chalcopyrite CuInSe2 (I-42d), (110) surface, 10.2 Å film
functional: DFT (PBE)
VBM depth below vacuum: 4.78 eV
experiment: CuInSe2 (I-42d): ionisation energy = 5.65 eV (single crystal, (011) face, photoelectron spectroscopy)